Calculated properties

Q: What does r2SCAN meta-GGA give for Ta5CN4 (space group R-3m, no. 166) (at a pressure of 6 GPa)?
A: The cell volume per atom is 10.6 Å³ per atom.

Q: What does r2SCAN meta-GGA give for Ru7Co (space group Fm-3m, no. 225)?
A: The cell volume per atom is 13.2 Å³ per atom.

Q: What does SevenNet-l3i5 (machine-learned potential) give for Sc5RhPd4 (space group P4/mmm, no. 123)?
A: The cell volume per atom is 18.0 Å³ per atom.

Q: What does r²SCAN+D3(BJ)-ATM give for C4H6I2N2Zn (space group Cmcm, no. 63) (at a pressure of 2 GPa)?
A: The cell volume per atom is 14.7 Å³ per atom.
As measured, C4H6I2N2Zn (Cmcm) at ambient pressure has a volume of 17.37 Å³/atom (220 K, diffraction).

Task: estimate the r2SCAN meta-GGA result for NbB2 (space group R-3m).
Answer: cell volume per atom 9.9 Å³ per atom

Q: What does r2SCAN meta-GGA give for Rb3NbSe2Te2 (space group Fmm2, no. 42)?
A: The cell volume per atom is 40.5 Å³ per atom.

Task: estimate the DFT (PBEsol) result for VSe (vanadium monoselenide) (space group P63/mmc, no. 194) (+1.2% (10-10) biaxial strain) (remark: not the ground state).
Answer: cell volume per atom 16.8 Å³ per atom
Measurements on unstrained VSe (P63/mmc) find a volume of 16.59 Å³/atom (diffraction).

Q: What does DFT (PBEsol) give for Pd3Pt3Ge8 (space group P2/m, no. 10)?
A: The cell volume per atom is 17.3 Å³ per atom.

Q: What does Stillinger-Weber (force field) give for Cd8S6TeSe (space group Pm, no. 6)?
A: The cell volume per atom is 26.2 Å³ per atom.

Q: What does r2SCAN meta-GGA give for CdIrF6 (space group R-3, no. 148)?
A: The cell volume per atom is 14.0 Å³ per atom.

Q: What does DFT (PBEsol) give for Rh4Ni3PtGe4 (space group P-43m) (at 9 GPa)?
A: The cell volume per atom is 14.0 Å³ per atom.

Task: estimate the optB86b-vdW result for ZrNbO4 (space group R-3m, no. 166).
Answer: cell volume per atom 10.6 Å³ per atom

Task: estimate the HSE06 hybrid DFT result for Ba6MoWO12 (space group R-3) (-1% biaxial strain in the (10-10) plane).
Answer: cell volume per atom 18.1 Å³ per atom

Q: What does optB86b-vdW give for Cu3Li (space group Pm-3m, no. 221)?
A: The cell volume per atom is 11.8 Å³ per atom.

Q: What does DFT (PBEsol) give for Mg4IrNiIn2 (space group P-6m2)?
A: The cell volume per atom is 18.7 Å³ per atom.

Task: estimate the PET-OMat-S (machine-learned potential) result for In4AlAsSb4 (space group R3m, no. 160).
Answer: cell volume per atom 33.8 Å³ per atom